crystal & functional & calculated band gap [eV] & experiment \\
\hline
weberite strontium pyroantimonate & r2SCAN meta-GGA & 2.30 & band gap 4.0 eV (weberite) \\
beta-gallium(III) selenide & HSE06 hybrid DFT & 2.10 & band gap 2.28 eV (optical absorption edge) \\